Computed values

LiAuF4 in C2/m by r2SCAN meta-GGA -> static dielectric constant κ 7
Na₃Se₄Ta in I4̄2m, under an applied pressure of 3 GPa by sX-LDA -> calculated energy gap 2.6 eV
CoFeNi₄Pt₂ in C222 by EAM (force field) -> compression modulus 196 GPa
MgAc2O4 in I4/mmm by DFT (PBEsol) (remark: without LO-TO splitting) -> highest phonon wavenumber at q = 0 (without LO–TO splitting) 667 cm^-1
Mg₂Pt₃Zr in P4/mmm, with the lattice vectors of Mg₂TaPt₃ by DFT (PBEsol) -> ρab (phonon-limited, 300 K) 8.464 micro-ohm cm, phonon resistivity ρph parallel to c at T = 300 K 9.722 micro-ohm cm, electron-phonon interaction constant lambda 0.310, electron MFP at 300 K 18.74 nm
AgCCuY₂ in P4/mmm by HSE06 hybrid DFT -> electronic DOS in a window of about ±0.4 eV centered on the Fermi energy 0.522 states/eV per atom
TlCu2Bi in Pmmn by optB86b-vdW -> electronic DOS in a window of about ±0.2 eV centered on the Fermi energy 0.373 states/eV per atom
cristobalite-type AlPO4 in I-4, +0.75% uniaxial strain along [100] by DFT-LDA -> average volume per atom 14 Å³ per atom [observed: unstrained AlPO4 (P3121): volume = 12.89 Å³/atom (diffraction)]
AgCoIrNi in Pmm2, with the lattice vectors of CoNiAgCu by HSE06 hybrid DFT -> calculated energy gap 0.0 eV
AlInZr₂ in P4/mmm, -1% equibiaxial strain in (100) by HSE06 hybrid DFT -> calculated energy gap 0.0 eV
CaMnF6 in R-3m by N12 -> electron band mass 5.07 m_0
Rb2K2BeP2 in R3m by r²SCAN+D3(BJ)-ATM -> average volume per atom 34 Å³ per atom
Ba₂GaO₆Ru in Fm3̄m by HSE06 hybrid DFT (remark: not the ground state) -> density ρ 7.140 g/cm3, mean nearest-neighbour distance 2.136 Å, unit-cell parameter a 7.956 Å, ⟨d⟩ from the Ga site to its 6 NNs 2.020 Å
Al₂Te₃ in Cc, under an applied pressure of 2 GPa by r2SCAN meta-GGA -> unit-cell parameter a 7.183 Å, lattice constant b 12.54 Å, c-axis lattice parameter 7.165 Å, density ρ 4.746 g/cm3, mean nearest-neighbour distance 2.579 Å, minimum distance from Al to its nearest neighbors 2.534 Å [observed: Al2Te3 (phase not stated) at ambient pressure: density = 4.5 g/cm³ (300 K)]
B₂GaP₃ in P3m1, +0.8% equibiaxial strain in (0001) by r²SCANh -> calculated lowest direct bandgap 2.032 eV, E_strain 1.652 meV per atom, mean biaxial stress (tension positive) 2.409 GPa
Na2SnMg2Te4 in C2/m by r2SCAN meta-GGA -> ⟨d⟩ from the Na site to its 8 NNs 3.591 Å